Calculated properties

Compound; Space group; System; measured; Functional; Remark; Result
Mo₂VS₄; C2/m, monoclinic; -; -; PBEsol+SOC; -; net magnetic moment μ 0.3 μ_B/atom
SnAg₂Ni₅; I4/mmm, tetragonal; -; -; v2-sregTM; -; near-Fermi-level density of states (DOS, window half-width ≈ 0.2 eV) 0.961 states/eV per atom
Co₄Fe₃; I4/mmm, tetragonal; -; -; MEAM (force field); without LO-TO splitting; highest optical phonon frequency at Γ 293 cm-1
Ir₃Co₃Cr₂; Fmmm, orthorhombic; +0.75% [100] uniaxial strain; -; SOGGA; doubtful; calculated band gap E_g 0.0 eV
rock-salt yttrium mononitride; -; -0.75% [001] uniaxial strain; unstrained YN (Fm-3m): smallest direct gap 1.45 eV (powder, optical absorption edge); r2SCAN; -; calculated minimum direct band gap 0.947 eV
CdV₃N₂; P6₃/mmc, hexagonal; -; -; HSE06; -; near-Fermi-level density of states (DOS, window half-width ≈ 0.4 eV) 0.413 states/eV per atom
SrAg2GeS3Se; P21; -; -; HSE06; -; calculated band gap E_g 1.3 eV
Ni₃Pt₅Co₂; C2/m, monoclinic; biaxial ε_∥ = -0.8%, (001) plane; -; PET-OMat-S (machine-learned potential); -; V/N 13 Å^3/atom
LuGa2Al2; I4/mmm; -1% biaxial strain in the (001) plane; -; PBEsol; doubtful; near-Fermi-level density of states (DOS, window half-width ≈ 0.2 eV) 0.353 states/eV per atom
Ti₃Pt₂Si₄; P3m1, trigonal; -; -; HISS; -; near-Fermi-level density of states (DOS, window half-width ≈ 0.2 eV) 0.547 states/eV per atom
MoP; P63/mmc; -1% biaxial strain in the (0001) plane; -; PBEsol; -; "near-Fermi-level density of states (DOS, window half-width ≈ 0.2 eV) 0.420 states/eV per atom; mean magnitude of the group velocity on the Fermi surface 6.042 10⁵ m/s; strain energy E_s 3.248 meV/atom; average in-plane normal stress (+ tensile, − compressive) -3.740 GPa"
MgIn4Sb4S; R3m; -; -; HSE06; -; calculated band gap E_g 0.4 eV
Cu₃Cr; I4/mmm, tetragonal; -; -; PBEsol; -; "theoretical density 8.380 g/cc; mean nearest-neighbor separation 2.551 Å; unit cell dimension a 3.697 Å; lattice parameter c 7.034 Å; average distance from the Cu site to its 12 nearest neighbors 2.572 Å"
ordered Cd₀.₄Hg₀.₆Se₀.₄Te₀.₂S₀.₄; Pm, monoclinic; under an applied pressure of 4.5 GPa; -; HSE06; -; calculated minimum direct band gap 0.638 eV
W₂PtTe₃Se₃; R3, rhombohedral; -; -; r2SCAN+rVV10; -; enthalpy of formation 0.0 eV per atom
α-quartz silicon dioxide; P3₂21, trigonal; +3.6% shear deformation between [112̄0] and [0001]; "unstrained SiO2 (quartz, P3121): refractive index 1.553 (at 589.3 nm, 293 K); unstrained SiO2 (α-quartz, P3121): exciton binding energy 0.6 eV (single crystal, approximate, absorption edge minus first exciton peak)"; HSE06+BSE; -; "E_b^exc of the direct-exciton ground state 1.230 eV; reflectance (589 nm) 5.259 %; refractive index n (λ = 589 nm) 1.595"
CaMg2Au2; I4/mmm; on the lattice of BaMg2Au2; -; PBEsol; -; near-Fermi-level density of states (DOS, window half-width ≈ 0.2 eV) 0.440 states/eV per atom
C₂HgN₂; I4̄2d, tetragonal; +1.5% shear deformation between [110] and [001]; -; HSE06+D3; -; "calculated minimum direct band gap 6.489 eV; orientationally averaged effective hole mass (harmonic average) 2.359 mₑ; strain energy E_s -0.301 meV/atom; stress in shear 0.062 GPa"
V3Re4Si; Pmmm; -; -; PBEsol; -; enthalpy of formation -0.3 eV per atom
SiGe₃C; Imm2, orthorhombic; -; -; MACE-MPA-0 (machine-learned potential); -; Debye characteristic temperature from elastic data 350.1 K
Cr3Ni2; P4/mmm; -; -; PBEsol; doubtful; net magnetic moment μ 1.0 μ_B/atom
SnScN₂; P4/mmm, tetragonal; -; -; PBEsol; -; "C13 94.66 GPa; C33 280.0 GPa; C44 57.20 GPa; ν_VRH 0.281; longitudinal wave speed c_L in a polycrystal 6.611 km s⁻¹; transverse sound velocity v_t of the polycrystalline aggregate 3.648 km s⁻¹"
In3Al2N5; C2/m; -; -; PET-OMAD-S (machine-learned potential); -; V/N 11 Å^3/atom
In₂Si₂S₅O; Cm, monoclinic; -; -; SevenNet-l3i5 (machine-learned potential); -; enthalpy of formation -0.7 eV per atom
ZnAuCuPd₂; Cmcm, orthorhombic; fixed Pd₂AgAuZn cell; -; vdW-DF-C09; -; calculated band gap E_g 0.0 eV
Pd₃FeTi₄; P4/mmm, tetragonal; -; -; r2SCAN; -; enthalpy of formation -0.4 eV per atom
PbNbS3; Pm-3m; -; -; LDA (VWN); -; near-Fermi-level density of states (DOS, window half-width ≈ 0.2 eV) 0.395 states/eV per atom
InAlGa₄N₆; R3, rhombohedral; -; -; r2SCAN+rVV10; -; orientationally averaged effective hole mass (harmonic average) 0.466 mₑ
C₅FeO₅; C2/c, monoclinic; under an applied pressure of 3 GPa; -; rVV10; -; lowest ω_opt(Γ) (< 0 if imaginary) 45.89 cm-1
Zn₂Cd₃MgTe₆; P3m1, trigonal; -; -; WC; -; orientationally averaged effective hole mass (harmonic average) 0.239 mₑ
MoCl3; Pm-3m; -; -; LDA; doubtful: a missing or small moment may come from starting with too little spin, or none; "near-Fermi-level density of states (DOS, window half-width ≈ 0.2 eV) 1.199 states/eV per atom; mean magnitude of the group velocity on the Fermi surface 4.047 10⁵ m/s"
Cd₂SrCl₆; C2/m, monoclinic; -; -; HSE06; -; calculated band gap E_g 4.7 eV